The (111) surface of SnRhMg3 in Cmcm was studied in DFT (PBEsol), where its surface energy γ equals 1.1 J/m².
KBiP2S6 in P21 was studied in hybrid DFT (HSE06), where its theoretical energy band gap equals 3.1 eV. Experimentally, it has an optical gap of 2.3 eV (give or take 0.1, at room temperature, by diffuse reflectance, on a powder).
Mo7Ta in Immm was studied in DFT (r2SCAN), where its elastic shear modulus equals 120 GPa and its Young's modulus E equals 313 GPa.
Within DFT (r2SCAN), barium hexafluoroplumbate(IV) in R-3m is found to have an elongation of the equilibrium morphology of 1.34, an ECS flatness of 1, a proportion of the equilibrium particle surface occupied by the dominant facet type of 67 %, a weighted surface energy γ̄ (Wulff shape) of 0.26 J/m², a formation energy ΔEf for a 5 nm crystallite of -2.917 eV/atom and a particle sphericity from the Wulff construction of 0.89.
Within HISS, Ga2SiTe in I-42d is found to have a band gap calculated with HISS of 1.64 eV and an offset of the lowest direct gap above the band gap calculated with HISS of 0.12 eV.
Within DFT (r2SCAN), sellaite (magnesium difluoride) is found to have an enthalpy of formation of -3.8 eV/atom. In experiments on MgF2 (P42/mnm), the formation enthalpy is -1102.9 kJ/mol (298 K).
Within DFT (r2SCAN), the (100) surface of Ni3Sc in Pm-3m is found to have a surface energy γ of 2.2 J/m².
SnIn2MgAs4 in I-42m was studied in hybrid DFT (HSE06), where its theoretical smallest direct gap equals 0.92 eV and its theoretical band gap including spin-orbit coupling equals 0.81 eV.
Within DFT (r2SCAN), GaY3 in Pm-3m is found to have a maximum magnetic moment on an individual atom of 0.38 Bohr magnetons, a Js of 0.18 T, an abs(P(EF)) of 43 % and a magnetic energy difference ΔE = E_other − EFM (lowest-energy other order) of 13 meV per magnetic atom.
Zn3Tl2F8 in R-3m was studied in r2SCAN+rVV10, where its cell volume per atom equals 16 Å³ per atom.
YRbS2 in R-3m was studied in hybrid DFT (HSE06), where its theoretical smallest direct gap equals 3.99 eV.
Within DFT (r2SCAN), Pb3FeMn2 in Cmmm is found to have an elastic shear modulus of 31 GPa and a Young's modulus E of 78 GPa.
Within r2SCAN+rVV10, BaCrO4 in Pnma is found to have a net magnetization of 0.0 Bohr magnetons per atom.
MnNa2O2 in C2/c was studied in DFT (r2SCAN), where its net magnetization equals 0.0 Bohr magnetons per atom.
Within G₀W₀@r2SCAN, gamma-Sr2GeSe4 (start: r²SCAN) is found to have a minimum direct band gap Eg (G0W0 on r2SCAN) of 3.33 eV and a G₀W₀/r²SCAN gap difference Eg(direct) − Eg(fundamental) of 0.00 eV. In experiments on Sr2GeSe4 (Ama2), the band gap is 2.0 eV (optical).
Within r2SCAN+rVV10, the (100) surface of rock-salt barium monoxide is found to have a surface energy γ of 0.5 J/m².
CoCuP2O7 in P1 was studied in r2SCAN+U, where its maximum magnetic moment on an individual atom equals 2.57 Bohr magnetons, its Js equals 0.00 T and its magnetic energy difference ΔE = E_other − EFM (lowest-energy other order) equals -13 meV per magnetic atom.
The (10-2) surface of δ′-strontium metasilicate was studied in G₀W₀@r2SCAN, with the vacuum from r2SCAN, where its G₀W₀ ionisation potential (IP) equals 7.47 eV and its electron affinity from one-shot GW equals -0.38 eV.
Within r2SCAN+rVV10, KMgSbTe3 in P21/m is found to have a density of 4.42 g/cc, a decomposition energy (negative if stable) of 11 meV/atom and an atomisation energy per atom of 2.91 eV/atom.
Within DFT (r2SCAN), CaZrNi2As2 in P-3m1 is found to have an enthalpy of formation of -1.0 eV/atom.
The (103) surface of Sn2AgSe3 in Immm was studied in r2SCAN+rVV10, where its vacuum work function equals 4.7 eV.
TlSbSeS in P-1 was studied in r2SCAN+rVV10, where its cell volume per atom equals 28 Å³ per atom.
The (111) surface of Co21Sn2B6 in Fm-3m was studied in DFT (r2SCAN), where its non-dissociative H2O adsorption energy with the r2SCAN functional equals -0.29 eV.
ilmenite (ferrous titanate) was studied in hybrid DFT (HSE06), where its net magnetization equals 0.0 Bohr magnetons per atom.